DFT results

At the SevenNet-l3i5 (machine-learned potential) level, the sodium copper oxide NaCuO [No. 139] (-1.5% biaxial strain in the (100) plane) shows a volume per atom of 15.2 Å^3/atom. Experimentally, unstrained NaCuO (I4/mmm) has a volume of 15.27 Å³/atom (diffraction).
According to PBE+D4+SOC, Zn$_{4}$Te$_{2}$SSe [No. 38] (at 6 GPa) has an orientationally averaged effective hole mass (harmonic average) of 0.207 mₑ.
According to PBE+D3(BJ), a sheet of InSe (+3% biaxial strain in its plane) has an ionisation energy of 5.85 eV.
At the PBEsol level, the scandium gallium nitride ScGaN$_{2}$ [No. 123] shows an elastic constant C$_{44}$ of 153.4 GPa.
According to PBE+U, the Eu-Zn-Ga compound Eu$_{2}$Zn$_{11}$Ga$_{6}$ [No. 166] has a maximum atom-resolved spin moment of 6.720 μ_B.
At the r²SCAN level, TaNbN2 [P3m1] shows a volume per atom of 13.0 Å^3/atom.
At the PBEsol level, potassium hexachlorotantalate(IV) [No. 225] shows a D(E) averaged from about 0.2 eV below to about 0.2 eV above E$_{F}$ of 0.783 states/eV per atom.
At the PBEsol level, BaTiO3 [Pm-3m] (on the lattice of SrTiO3) shows a bulk modulus B$_{0}$ of 240 GPa. In experiments on unstrained BaTiO3 (cubic perovskite, Pm-3m), the bulk modulus is 200 GPa.
At the PBE+D3(BJ) level, the hafnium zirconium tantalum sulfide HfZrTa$_{2}$S$_{8}$ [No. 10] shows an enthalpy of formation of -1.39 eV/atom.
According to PBEsol, NaSr$_{2}$AsI$_{2}$ [No. 187] has a computed energy gap of 0.83 eV.
At the GW (G0W0 from PBEsol) level, h-BN [P63/mmc] (-3% uniaxial strain along [11-20], other dimensions held) shows a computed min. direct gap of 5.281 eV. Experiment gives BN (hexagonal (layered), P63/mmc) a smallest direct gap of 6.42 eV (film, 300 K, photocurrent excitation spectroscopy).
According to r2SCAN+rVV10, the Co-Ru compound CoRu [No. 166] (on the lattice of CoFe) has a D(E) averaged from about 0.2 eV below to about 0.2 eV above E$_{F}$ of 1.036 states/eV per atom, a mean Fermi velocity ⟨v$_{F}$⟩ of 5.043 10⁵ m/s, a near-E$_{F}$ spin polarization of -24.40 % and a maximum atom-resolved spin moment of 1.227 μ_B.
At the GFN1-xTB (tight binding) level, W4S3Se4Te [P3m1] (at 1.5 GPa) shows a computed energy gap of 0.64 eV.
According to r²SCAN, MgLa$_{2}$SiO$_{6}$ [No. 123] has an enthalpy of formation of -3.38 eV/atom.
According to r²SCAN, Cd$_{2}$Zn$_{3}$S$_{3}$Se$_{2}$ [No. 160] (-3% uniaxial strain along [0001]) has a cell parameter a of 4.056 Å, a c of 48.12 Å, a crystallographic density D$_{x}$ of 4.906 g/cm³, a ⟨d$_{NN}$⟩ of 2.376 Å, a d$_{min}$(Cd–first shell) of 2.502 Å and a longest Cd–neighbour distance in the first coordination sphere of 2.618 Å.
At the LDA level, 4H-carborundum (+2.25% biaxial strain in the (0001) plane) shows a cell parameter a of 3.135 Å, a c of 9.993 Å, a crystallographic density D$_{x}$ of 3.131 g/cm³, a ⟨d$_{NN}$⟩ of 1.889 Å, a d$_{min}$(C–first shell) of 1.886 Å and a longest C–neighbour distance in the first coordination sphere of 1.911 Å. Experimentally, unstrained SiC (4H, P63mc) has a = 3.08, c = 10.082 Å (298 K) and a density of 3.16 g/cm³.